Simulation summary

1. Mn3Si [Pm-3n, #223]: rev-vdW-DF2 volume 11 Å³/atom [experimental value: Mn3Si (Fm-3m): volume 11.67 Å³/atom (diffraction)]
2. C5H10N2S2 [C2/c, #15]: r2SCAN+D3(BJ) volume 9 Å³/atom [experimental value: volume 9.10 Å³/atom (120 K, diffraction)]
3. Li2PbGeS3Se [Cmc21], Cm order with 39% unlike pairs: PBEsol volume 21 Å³/atom
4. FePt2Ga [I4/mmm, #139], uniaxial strain ∥ [001]: -2%: PBEsol volume 14 Å³/atom
5. infinite-layer SrCuO2: SevenNet-0 (machine-learned potential) volume 14 Å³/atom
6. Ca2Lu3ScO8 [Cm, #8]: HSE06 volume 13 Å³/atom
7. SrMg2Au2Al2 [R-3m]: optB88-vdW volume 23 Å³/atom
8. C2N2O [Cmce, #64]: rVV10 volume 17 Å³/atom
9. γ-TeO2 [P2_12_12_1, #19]: SG4 volume 15 Å³/atom [experimental value: volume 15.23 Å³/atom (diffraction)]
10. LaOBr [P4/nmm, #129]: vdW-DF-cx volume 21 Å³/atom [experimental value: volume 21.31 Å³/atom (diffraction)]
11. Ti2NbCo3 [Amm2]: PET-OMat-S (machine-learned potential) volume 14 Å³/atom
12. Ni2Ag2In5Bi [P3m1], -3% biaxial strain in the (0001) plane: HSE06 volume 21 Å³/atom
13. Li2HPS4 [P1, #1]: MACE-MPA-0 (machine-learned potential) volume 19 Å³/atom
14. In5GaAs2Sb4 [Cm, #8], biaxial ε∥ = +0.5%, (010) plane: r2SCAN volume 32 Å³/atom
15. BeHg3S4 [P-43m, #215], biaxial ε∥ = +1.2%, (001) plane: r2SCAN volume 23 Å³/atom
16. Ti2O3 [Ia-3, #206]: r2SCAN volume 11 Å³/atom [experimental value: Ti2O3 (R-3c): volume 10.53 Å³/atom (diffraction)]
17. ordered CdSe0.125Te0.875 [Pmm2, #25]: r2SCAN volume 34 Å³/atom
18. Nb2WSi3C6 [P3m1]: PET-OMat-S (machine-learned potential) volume 12 Å³/atom
19. ZrPt2Si2 [I4/mmm, #139]: LDA volume 15 Å³/atom
20. FeSeO [P2_1/c, #14], biaxial ε∥ = +2.4%, (100) plane: HSE06 volume 13 Å³/atom
21. WC [P6_3/mmc, #194]: AM05 volume 10 Å³/atom [experimental value: WC (P-6m2): volume 10.38 Å³/atom (diffraction)]
22. MoCr5AlGa [Pmm2], -2.4% biaxial strain in the (001) plane: PBEsol volume 12 Å³/atom
23. Al4BPAs4 [Imm2, #44]: PBEsol volume 20 Å³/atom
24. Sr2Pd3AuBi4 [P-4m2]: HISS volume 26 Å³/atom
25. ZrSc5Ru8In2 [P2/m, #10]: MACE-MPA-0 (machine-learned potential) volume 17 Å³/atom
26. Ge3Sn3Se4Te2 [C2/m]: PBEsol volume 26 Å³/atom
27. Cr2TaMoC4 [Pmm2, #25], uniaxial strain ∥ [010]: +0.75%: PBEsol volume 9 Å³/atom
28. NiAl3 [Pmmm, #47], biaxial ε∥ = -1.6%, (010) plane: PBEsol volume 14 Å³/atom
29. Nb2Mn [I4/mmm, #139]: rMS-RPBEl volume 16 Å³/atom
30. CSe2 [Pa-3, #205]: r2SCAN+rVV10 volume 29 Å³/atom
31. ZrNb3C2P2 [P3m1, #156]: vdW-DF3-opt1 volume 14 Å³/atom
32. MgTi2B6 [P6/mmm, #191]: LDA volume 8 Å³/atom